With PBE0@PBE, we obtain for rhombohedral GaAlO3 in R32 (R32-ordered, unlike-pair fraction 75%) a calculated bandgap energy of 6.59 eV. When GaAlO3 (alloy, R-3c) is measured, the band gap is 6.45 eV (film, XPS energy-loss onset). Calculations on Mg2CdZnO4 in P3m1 (-1% biaxial strain in the (11-20) plane) with DFT-PBE yield a calculated bandgap energy of 1.01 eV. With DFT-PBE, we obtain for cubic lead zirconate in Pm-3m a calculated bandgap energy of 2.33 eV. Calculations on tetragonal WMoO6 in P4mm (+1% (001) biaxial strain) with HSE06@PBE yield a calculated bandgap energy of 1.79 eV. Calculations on orthorhombic GeSi5 in Imm2 (+2.4% shear deformation between [100] and [001]) with DFT (r2SCAN) yield a calculated bandgap energy of 0.62 eV. With GW (G0W0@PBEsol), we obtain for SnGeO4 in Pnc2 a calculated bandgap energy of 3.01 eV. With B3PW91, we obtain for rock-salt silver chloride in Fm-3m (+1.6% uniaxial deformation along [001]) a calculated bandgap energy of 2.18 eV. In the lab, unstrained AgCl (Fm-3m) shows a band gap of 3.25 eV (4.2 K, optical absorption). Calculations on alpha-Sr2VO4 in I4/mmm (-0.75% (110) biaxial strain) with DFT (r2SCAN) yield a calculated bandgap energy of 0.00 eV. In the lab, Sr2VO4 (I4/mmm) shows a band gap of 0.2 eV (film, optical conductivity).